| Compound | Space group | Case | Theory | Remark | Result | observed |
|---|---|---|---|---|---|---|
| Hf2Ti2Mn3Ir | Pmmm | -0.8% biaxial strain in the (100) plane | r2SCAN | doubtful | density of states within about 0.2 eV of the Fermi level 0.621 states/eV per atom; spin polarisation near the Fermi level -68.24 %; largest spin moment on one atom 1.044 μB | - |
| Al2CuAgO4 | P-6m2 | - | B3PW91 | - | calculated smallest direct gap 3.972 eV | - |
| MnPd3Zn4 | P4/mmm | +2% biaxial strain in the (001) plane | LDA | - | calculated band gap 0.00 eV | - |
| YScGa6 | P4/mmm | - | PET-MAD-S 1.6 (machine-learned potential) | - | volume 18.1 Å³/atom | - |
| Mg4Bi2O | I4/mmm | - | SevenNet-0 (machine-learned potential) | - | lowest optical phonon at the zone centre (negative if imaginary) -119.3 cm⁻¹ | - |
| Co5Pt2Pd | R3m | spins ferromagnetic | PBEsol | - | net magnetic moment 1.21 μB/atom | - |
| Au5In | P-62m | - | LDA | - | density of states within about 0.2 eV of the Fermi level 0.295 states/eV per atom | - |
| Nb3Mn5Co3Zn | P3m1 | - | PET-OMat-S (machine-learned potential) | - | volume 12.8 Å³/atom | - |
| CuSnSb2 | I-42d | - | r2SCAN | - | lowest optical phonon at the zone centre (negative if imaginary) 51.00 cm⁻¹ | - |
| AuCd2 | Immm | - | PBEsol | - | lowest optical phonon at the zone centre (negative if imaginary) 90.78 cm⁻¹ | - |
| Ge3Si2C | P3m1 | +3% uniaxial strain along [0001], other dimensions held | GFN1-xTB (tight binding) | - | density of states within about 0.4 eV of the Fermi level 0.210 states/eV per atom; energy relative to the unstrained cell 9.321 meV/atom; uniaxial stress, positive in tension 4.798 GPa | - |
| α-CF4 | C2/c | at 6 GPa | rVV10 | - | volume 9.8 Å³/atom | CF4 (C2/c) at ambient pressure: volume = 13.32 Å³/atom (diffraction) |